delafossite PtCoO2, -2.25% isotropic strain within the (0001) plane by DFT-LDA (remark: doubtful) -> DOS near E_F (about ±0.2 eV) 0.229 states/eV per atom
TaHfN (space group P4/nmm, #129) by LAK -> DOS near E_F (about ±0.2 eV) 0.389 states/eV per atom
PdAuSn2 (space group P-3m1, #164), [0001] axis strained uniaxially by +0.75% by revPBE -> DOS near E_F (about ±0.2 eV) 0.367 states/eV per atom, average v_F 9.304 10⁵ m/s
ordered TaSi0.5Ge1.5 (space group Amm2, #38) by r²SCAN -> DOS near E_F (about ±0.2 eV) 0.266 states/eV per atom
zeta′-Ag2Ga, +1% isotropic strain within the (0001) plane by GGA-PBEsol (remark: doubtful) -> DOS near E_F (about ±0.2 eV) 0.301 states/eV per atom
fcc nickel by GGA-PBEsol -> DOS near E_F (about ±0.2 eV) 1.616 states/eV per atom, average v_F 2.942 10⁵ m/s, spin polarization near E_F -79.19 %, maximum site-projected spin moment 0.709 μB [measured: ordered moment = 0.62 μB (for Ni, neutron scattering)]
MnZnOTe (space group P3m1, #156), +2% isotropic strain within the (0001) plane by GGA-PBE -> DOS near E_F (about ±0.2 eV) 0.047 states/eV per atom, spin polarization near E_F 72.41 %, maximum site-projected spin moment 4.443 μB, strain energy per atom 4.502 meV atom⁻¹, mean in-plane normal stress in the tension-positive convention 1.865 GPa
PbGeSi4 (space group P3m1, #156) by r²SCAN (remark: doubtful) -> DOS near E_F (about ±0.2 eV) 0.070 states/eV per atom
In4PO4I (space group C2/m), +1% uniaxial strain along [100] by GGA-PBEsol -> DOS near E_F (about ±0.2 eV) 0.334 states/eV per atom, strain energy per atom 0.360 meV atom⁻¹, applied uniaxial stress (σ > 0 for tension) 0.612 GPa
VMoN2 (space group R-3m) by GGA-PBE (remark: doubtful) -> DOS near E_F (about ±0.2 eV) 0.831 states/eV per atom, average v_F 3.929 10⁵ m/s
Se (space group Pm-3m), +1.2% biaxial strain in the (001) plane by GGA-PBE -> DOS near E_F (about ±0.2 eV) 0.513 states/eV per atom, average v_F 15.36 10⁵ m/s, mean in-plane normal stress in the tension-positive convention 1.769 GPa
TiNiGa (space group P-62m) by MS2 -> DOS near E_F (about ±0.2 eV) 0.513 states/eV per atom